DFT results

famatinite (Cu₃SbS₄), biaxially strained by +0.8% in the (100) plane by r2SCAN meta-GGA → electronic density of states near the Fermi level (within about 0.2 eV) 0.152 states/eV per atom, elastic strain energy 0.629 meV per atom, mean in-plane stress σ∥ (positive = tensile) 0.640 GPa
rock salt zirconium(III) nitride, shear strain of +4.5% between the [001] and [110] directions by WC → calculated Eg 0.00 eV; vs lab value: unstrained ZrN (Fm-3m): band gap 0 eV (a metal, no gap)
trigonal RuInNaH₆ (space group P312) by DFT-LDA → calculated Eg 1.84 eV
trigonal TlKS (space group P3m1) by SCAN+rVV10 → hole effective mass mh* harmonically averaged over directions 1.032 m_e
tetragonal In₂Si (space group I4/mcm) by optB88-vdW → calculated Eg 0.00 eV
Li4AgCl5 (space group R3m), +2% uniaxial strain along [1-100] by r2SCAN meta-GGA → elastic strain energy 0.529 meV per atom, σ (uniaxial, tension positive) 0.401 GPa
rhombohedral AgRu₂ (space group R32) by HSE06 hybrid DFT → electronic density of states near the Fermi level (within about 0.2 eV) 0.861 states/eV per atom
NbO2F (space group Imma) by DFT (PBEsol) → mean atomic volume 15.1 Å3/atom